- BeLaBO4 (space group P63): DFT-r2SCAN cell volume per atom 10.3 Å³ per atom
- BiSeI (space group Pnma): HSEsol net magnetic moment μ 0.00 μ_B/atom
- V2Pd3O8 (space group R-3m): r²SCAN+U ρ 5.25 g/cm³, E_hull (compound itself excluded from the hull) 123 meV/atom
- La7Sb3As6 (space group Fm-3m): DFT-r2SCAN cell volume per atom 30.9 Å³ per atom
- Mn(CN)2 (space group P42nm): DFT-r2SCAN formation energy from the elements 0.12 eV per atom; vs experiment: Mn(CN)2 (Pn-3m): formation enthalpy 60.7 kJ/mol (single crystal, 298 K)
- PaAg2 (space group R-3m): optB86b-vdW formation energy from the elements 0.12 eV per atom
- Nb2Co2GaSb (space group P-4m2): DFT-HSE06 computed minimum direct band gap 0.81 eV
- V2CdO5Cl2 (space group C2/m): r²SCAN+rVV10 ρ 3.70 g/cm³, E_hull (compound itself excluded from the hull) 38 meV/atom, atomization energy per atom 4.95 eV per atom
- Cr2F5 (space group C2/c): DFT-r2SCAN maximum local magnetic moment 3.03 μB, saturation magnetization 0.00 T, ferromagnetic stabilization energy relative to the lowest competing magnetic order -11.7 meV per magnetic atom; vs experiment: ordered moment 2.66 μB (for Cr, 2 K, neutron powder diffraction)
- Th2SnN2Br (space group P4/nmm): DFT-r2SCAN B_0 66 GPa
- MnCoAc2O6 (space group P63mc): r²SCAN+U ρ 8.80 g/cm³, E_hull (compound itself excluded from the hull) 62 meV/atom
- BiTlPo2 (space group R-3m): r²SCAN+rVV10 net magnetic moment μ 0.00 μ_B/atom
- Mg5Li2B4N8 (space group C2): DFT-r2SCAN net magnetic moment μ 0.00 μ_B/atom
- BiY4O4Cl (space group C2/m): r²SCAN+rVV10 cell volume per atom 18.9 Å³ per atom
- CrN (space group P-6m2): DFT-PBE ρ 6.81 g/cm³, atomization energy per atom 5.21 eV per atom, total density of states (TDOS) at E_F 0.74 per eV per atom; vs experiment: CrN (NaCl type, Fm-3m): cohesive energy 5.14 eV per atom; CrN (fcc, Fm-3m): density 6.12 g/cm³
- K2NiSe2 (space group Ibam): DFT-r2SCAN formation energy from the elements -0.96 eV per atom
- InRbCs2Cl6 (space group Fm-3m): r²SCAN+rVV10 cell volume per atom 34.0 Å³ per atom
- HfTa2Ir2B2 (space group Cmmm): DFT-r2SCAN formation energy from the elements -0.82 eV per atom
- Cu3RbS2 (space group P-3m1): DFT-PBE cell volume per atom 26.4 Å³ per atom
- Ga6Fe6Hf (space group Immm): DFT-r2SCAN formation energy from the elements -0.16 eV per atom
- PdCs7P2 (space group Cmcm): DFT-r2SCAN cell volume per atom 75.7 Å³ per atom
- Y2CaTe4 (space group C2/m): r²SCAN+rVV10 ρ 5.02 g/cm³, E_hull (compound itself excluded from the hull) 3 meV/atom, atomization energy per atom 4.74 eV per atom
- Ga2Au2U (space group I4/mmm): DFT-PBE ρ 12.47 g/cm³, atomization energy per atom 3.73 eV per atom, total density of states (TDOS) at E_F 1.03 per eV per atom
- BaPb2C2O6F2 (space group R-3m): r²SCAN+rVV10 net magnetic moment μ 0.00 μ_B/atom